Computed values

| Crystal | Symmetry | Case | Functional | Calculated energy band gap [eV] | measured |
|---|---|---|---|---|---|
| RbCuZrTe3 | Cmcm | - | r2SCAN+rVV10 | 0.00 | - |
| Ti2ReRu | #225 | - | r²SCAN | 0.00 | - |
| Ba7BiW8O32 | P1 | - | B3LYP | 1.92 | - |
| K2SiSe3 | #2 | - | HSE | 3.09 | - |
| Gd15Cu16SbO48 | #8 | - | HSE | 1.60 | - |
| Si2BP | #122 | - | an optimally tuned hybrid | 0.97 | - |
| BaLu7Nb8C16 | P-1 | no spin | r²SCAN | 0.00 | - |
| V2FeSi | #40 | - | r²SCAN | 0.00 | - |
| Ca7MgF16 | #225 | - | PBE0 | 9.78 | - |
| Cu16Cd7Sn8WTe16S16 | #8 | - | HSE | 0.38 | - |
| MgZn2S3 | #36 | - | HSE | 3.89 | - |
| AlSiTe | R-3m | - | DD-r2SCANH with spin-orbit coupling | 1.84 | - |
| CoSn4 | #68 | - | r²SCAN | 0.00 | - |
| Gd3YO6 | Ia-3 | - | HSE | 5.29 | - |
| Na2CdSe2 | #72 | - | HSE | 2.21 | - |
| BaCuScS3 | #63 | - | DD-r2SCANH with spin-orbit coupling | 1.96 | optical gap 2.06 eV (at an unstated temperature, by diffuse reflectance, on a powder) |
| Nb(NS2)8(AsF6)7F6 | C2/m | - | HSE | 3.35 | - |
| La7Ta3W4O30 | #2 | - | HSE | 5.01 | - |
| tetragonal PTO | - | - | B3LYP | 3.76 | - |
| Bi2SnS4 | #166 | - | DD-r2SCANH with spin-orbit coupling | 0.63 | Bi2SnS4 (hexagonal): band gap 0.54 eV |
| lead-tin yellow type I (Pb2SnO4) | #135 | - | HSE | 3.24 | - |
| K2SrNb5SbCl18 | #1 | start: r²SCAN | GW (G₀W₀@r2SCAN) | 2.23 | - |
| Cd8Si8Sb15Te | C2 | - | HSEsol | 0.15 | - |
| Sr3Ca4Co4Ge(PO4)8 | #1 | - | r2SCAN+U | 3.41 | - |